r²SCANh gives GdCd₄O(BO₃)₃ (space group Cm, no. 8) (remark: in its own antiferromagnetic order) a magnetization M of 0.00 μB/atom.
PBE0 gives LaVI₅O₁₆ (space group P2₁/c, no. 14) a magnetization M of 0.04 μB/atom.
r²SCAN+D4 predicts that Pd2TiIn (space group Fm-3m) has a magnetization M of 0.00 μB/atom.
optB86b-vdW predicts that CsGdCdSe₃ (space group Cmcm, no. 63) (remark: in its own antiferromagnetic order) has a magnetization M of 0.00 μB/atom.
vdW-DF3-opt2 gives C15 ZrMo₂ a magnetization M of 0.00 μB/atom.
optB88-vdW gives mercury chromium sulfide (space group Fd-3m, no. 227) a magnetization M of 0.86 μB/atom. When it is measured, the saturation moment per atom is 0.78 μB (spinel, in a saturating field, metamagnetic, spiral order in zero field).
vdW-DF-cx predicts that Pt₂B (space group P6₃/mmc, no. 194) has a magnetization M of 0.00 μB/atom.
PBE+U gives chromium(II) fluoride (space group P2₁/c, no. 14) (remark: in its own antiferromagnetic order) a magnetization M of 0.00 μB/atom.
vdW-DF2 gives ytterbium titanate (space group Fd-3m, no. 227) a magnetization M of 0.18 μB/atom.
BLYP gives CeMoO₄Cl (space group Pc, no. 7) a magnetization M of 0.14 μB/atom.
PBE+D3 predicts that terbium iron garnet (space group Ia-3d, no. 230) (remark: 4f moments left out) has a magnetization M of 0.25 μB/atom. In experiments on it, the saturation moment per atom is 0.91 μB (garnet, saturation moment at 0 K).
B3LYP predicts that LuRh₂ Laves phase has a magnetization M of 0.00 μB/atom.
AM05 predicts that C15 LaPt2 (space group Fd-3m) has a magnetization M of 0.00 μB/atom.
HSE06 hybrid DFT gives strontium hexaferrite (SrFe₁₂O₁₉) a magnetization M of 0.62 μB/atom. Experimentally, SrFe12O19 (P63/mmc) has a saturation moment per atom of 0.616 μB (M-type, magnetoplumbite, single crystal, 0 K).
optB86b-vdW gives B2 LuIr (space group Pm-3m, no. 221) a magnetization M of 0.00 μB/atom.
DFT (PBE) predicts that La₅Ge₃ (space group P6₃/mcm, no. 193) has a magnetization M of 0.00 μB/atom.
r²SCAN+D3 predicts that gadolinium scandate (space group Pnma, no. 62) (remark: in its own antiferromagnetic order) has a magnetization M of 0.00 μB/atom.
r²SCANh gives BaHo₂CuO₅ (space group Pnma, no. 62) (remark: in its own antiferromagnetic order; 4f moments left out) a magnetization M of 0.00 μB/atom.
r²SCAN+rVV10 predicts that Na₂Ti₂Sb₂O (space group I4/mmm, no. 139) (remark: in its own antiferromagnetic order) has a magnetization M of 0.00 μB/atom.
rVV10 gives Magnéli phase V5O9 (space group P-1) a magnetization M of 0.50 μB/atom.
r²SCAN+U gives lithium iron phosphate (space group Pnma, no. 62) (remark: in its own antiferromagnetic order) a magnetization M of 0.00 μB/atom. In the lab, LiFePO4 (Pnma) shows a saturation moment per atom of 0.6286 μB (orthorhombic olivine, single crystal, in a saturating field, 5 K, pulsed-field magnetization).
PBE+U gives monoclinic chromium(II) sulfide (remark: in its own antiferromagnetic order) a magnetization M of 0.00 μB/atom.
RPBE gives spinel cadmium chromite (remark: in its own antiferromagnetic order) a magnetization M of 0.00 μB/atom.
vdW-DF2 predicts that chalcopyrite manganese germanium diarsenide (remark: in its own antiferromagnetic order) has a magnetization M of 0.00 μB/atom.
BLYP predicts that rutile NiF2 (space group P42/mnm) (remark: in its own antiferromagnetic order) has a magnetization M of 0.00 μB/atom.
vdW-DF2 gives alpha-cobalt (space group P6₃/mmc, no. 194) a magnetization M of 1.61 μB/atom. Experiment gives Co (P63/mmc) a saturation moment per atom of 1.716 μB (extrapolated to 0 K).
PBE+U predicts that chromium(III) fluoride (space group R-3c, no. 167) (remark: in its own antiferromagnetic order) has a magnetization M of 0.00 μB/atom.
BEEF-vdW gives WAl₄ (space group Cm, no. 8) a magnetization M of 0.00 μB/atom.
DFT-LDA predicts that Cu₁₂Sb₄S₁₃ tetrahedrite has a magnetization M of 0.00 μB/atom.
r²SCAN0 predicts that W5Si3-type Cr₅Si₃ has a magnetization M of 1.29 μB/atom.
BLYP gives beta-ferrous sulfate (remark: in its own antiferromagnetic order) a magnetization M of 0.00 μB/atom.
vdW-DF-cx predicts that europium monoxide (space group Fm-3m, no. 225) has a magnetization M of 3.46 μB/atom. As measured, it has a saturation moment per atom of 3.4 μB (ground state).